formula  symmetry  case  theory  calculated band gap [eV]  expt.
intermetallic Hf₄AuGa  I422, no. 97  -  hybrid DFT (HSE06)  0.00  -
Al₂In₂Sb₃As  P4̄m2, no. 115  -  DFT (r2SCAN)  0.72  -
Pt₅SiP  P4/mmm, no. 123  -  HSE12  0.00  -
cesium lithium gallium chloride Cs₂LiGaCl₆  Fm3̄m, no. 225  at 1 GPa  AM05  2.63  -
Zn2SSe  P3m1  at 1 GPa  DD-r2SCANH  3.11  -
GaCu3  Pm-3m  -  HSEsol  0.00  -
intermetallic CaYIrRh₃  R3m, no. 160  +2.4% shear strain between [0001] and [1-100]  DFT (r2SCAN)  0.00  -
Sn₂ZrSSe₅  P3m1, no. 156  -  hybrid DFT (HSE06)  1.30  -
cesium potassium rubidium telluride Cs₂KRbTe₂  P4̄m2, no. 115  -  B3PW91  3.04  -
Zn₄SiGeO₈  F4̄3m, no. 216  -  HLE16  3.30  -
YSc2GaN4  Pm  on the lattice of YIn2GaN4  GW (G0W0 from PBEsol)  3.01  -
AuTlI2Br2  C2/c  -  DFT (r2SCAN)  0.54  -
B20 AlPt  P2₁3, no. 198  +3.6% uniaxial strain along [111], other dimensions held  r2SCAN-L  0.00  unstrained AlPt (cubic chiral B20 (FeSi type), P213): band gap = 0 eV (metallic, no gap)
gold indium telluride AuInTe₄  C2/m, no. 12  -1.5% biaxial strain in the (001) plane  v2-sregTM  0.00  -
ordered Mg₀.₅Zn₀.₅O  Pmmn, no. 59  -  LAK  3.37  Mg0.5Zn0.5O (alloy): band gap = 4.5 eV (film, metastable solid solution)
ordered BeS₀.₅Te₀.₅  I4̄2d, no. 122  +3.6% biaxial strain in the (001) plane, other dimensions held  DFT-PBEsol  1.96  -
rubidium lead thallium bromide RbPbTlBr₆  P312, no. 149  -  r2SCAN+rVV10  1.55  -
GeSi₅  I4̄m2, no. 119  -3% uniaxial strain along [110]  HSE12s  0.63  -
Ti3InB  Pm-3m  -  DFT (LDA)  0.00  -
intermetallic LaMgPd₂Zn  I4̄m2, no. 119  -  DFT (LDA)  0.00  -
intermetallic V₅Pb  Cmmm, no. 65  -  r2SCAN+rVV10  0.00  -
strontium hafnium selenide Sr₂HfSe₄  I4/mmm, no. 139  -  hybrid DFT (HSE06)  0.88  -
intermetallic Pd₆AgAu₃Sn₂  Cm, no. 8  -  hybrid DFT (HSE06)  0.00  -
SrCsCO₃F  P6̄m2, no. 187  -0.75% biaxial strain in the (11-20) plane  DD-RSH-CAM  9.08  -
gallium aluminum nitride GaAl₂N₃  P4/nmm, no. 129  -  DFT (r2SCAN)  2.99  GaAl2N3 (alloy, P63mc): band gap = 4.87 eV (film, optical transmittance and reflectance)
ordered AlSe₀.₅S₀.₅  P2/m, no. 10  -  revTPSS  1.75  -
ordered AlAs₀.₅Sb₀.₅  R3m, no. 160  +1% uniaxial strain along [11-20], other dimensions held  hybrid DFT (HSE06)  1.07  -
ordered Ga₀.₄Al₀.₆P  R3m, no. 160  -  rev-vdW-DF2  1.47  -
AuCuGaAl  Cmme  on the lattice of IrCuGaAl  DFT (r2SCAN)  0.00  -
potassium indium hydride K₂InH₅  P4/mmm, no. 123  -  r2SCAN+D3(BJ)  1.61  -
GaB2As3  P3m1  -  HSE12  0.95  -
MnAl5  P-62m  -  MN12-SX  0.00  -